Simulation summary

Compound, Space group, Case, Theory, Remark, Result, experiment
Pb2SSe(110) surface, "I4_1/amd, No. 141", slab thickness = 10.6 Å, HISS+SOC, doubtful: the gap is so narrow that the bands may be crossed or inverted, calculated Eg^dir 0.093 eV, "bulk PbS0.5Se0.5 (alloy, Fm-3m): band gap = 0.33 eV (300 K)"
AsSbY2, -, "(11-20) thin film, approximately 8 Å thick, indexed in the ordered unit cell, with Lu on the outermost Y sites", HSE, -, calculated Eg^dir 0.785 eV, -
Hf2S3Se, P21/m, "sheet, 3 layers", HSE06+D3, -, calculated Eg^dir 1.677 eV, -
InS2SbSe, "P2_1/m, No. 11", "isolated sheet, 2 ML", r²SCAN+D3(BJ)-ATM, -, calculated Eg^dir 1.709 eV, -
BaMgBiH (barium magnesium bismuth hydride), "P4/nmm, No. 129", "(100) surface, slab thickness = 7.1 Å", DFT-LDA, -, calculated Eg^dir 0.847 eV, -
Ba2CaF6 (barium calcium fluoride), "Immm, No. 71", "(010) surface, slab thickness = 8.9 Å", HSE, -, calculated Eg^dir 4.931 eV, -
MgTi3O6 (magnesium titanium oxide), -, "(11-20) thin film, approximately 8 Å thick, indexed in the ordered unit cell, with Se on the outermost O sites", r²SCAN, -, calculated Eg^dir 0.339 eV, -
AlO3Si, "P-31m, No. 162", -, HISS, -, calculated Eg^dir 8.033 eV, -
AlGaSSe, "P3m1, No. 156", "isolated sheet, layer number N = 1", HSE06+D3, -, calculated Eg^dir 3.488 eV; reciprocal of the direction-averaged inverse hole effective mass 0.268 m₀, -
KNa2P (potassium sodium phosphide), "Fm-3m, No. 225", "(110) surface, slab thickness = 7.6 Å", GGA-PBEsol, doubtful: the gap is so narrow that the bands may be crossed or inverted, calculated Eg^dir 0.134 eV, -
GaCl, C2/m, "sheet, 1 layer", MS0, -, calculated Eg^dir 1.184 eV, -
RbAlS2 (rubidium aluminum sulfide), "Ama2, No. 40", "(110) surface, slab thickness = 5.2 Å", HSE, -, calculated Eg^dir 3.660 eV, -
RbTlS (rubidium thallium sulfide), "P3m1, No. 156", "(11-20) surface, slab thickness = 10.7 Å", r²SCAN+D3(BJ)-ATM, -, calculated Eg^dir 1.990 eV, -
barium tellurate(001) surface, "P2_1/c, No. 14", slab thickness = 13.5 Å, sX-LDA, -, calculated Eg^dir 4.096 eV, -
CGe5Si4(11-20) surface, "R3m, No. 160", slab thickness = 3.8 Å, HSE, -, calculated Eg^dir 0.422 eV, -
Bi2Te2Se, P21/m, "(010) surface, 8.7 Å film", HISS, -, calculated Eg^dir 1.331 eV, bulk Bi2Te2Se (R-3m): band gap = 0.3 eV
magnesium indium selenide(101) surface, "I-42m, No. 121", slab thickness = 15.5 Å, HSE, -, calculated Eg^dir 1.894 eV, -
Ag2GeHgTe4(100) surface, "I-42m, No. 121", slab thickness = 15.8 Å, r²SCAN+D3(BJ), -, calculated Eg^dir 0.728 eV, -
AgBiF2S(100) surface, "Cmcm, No. 63", slab thickness = 7.6 Å, HSE03, "doubtful: the cells may differ in a second way, such as a distortion that only some of them made, so their differences needn't come from the stated change", calculated Eg^dir 3.743 eV, -
Al2SeSi(110) surface, "I-42d, No. 122", slab thickness = 10.1 Å, HSE03, -, calculated Eg^dir 1.032 eV, -
In5AsSb4, Imm2, "(010) surface, 11.4 Å film", HSE, -, calculated Eg^dir 1.047 eV, -
MgZn2SSe2, P3m1, "(11-20) surface, 6.0 Å film", HSEsol, -, calculated Eg^dir 3.247 eV, -
barium polonide(110) surface, "Fm-3m, No. 225", slab thickness = 10.0 Å, HSE, -, calculated Eg^dir 2.152 eV, -
IrP2, P21/c, "(010) surface, 5.8 Å film", HSE, -, calculated Eg^dir 1.222 eV, -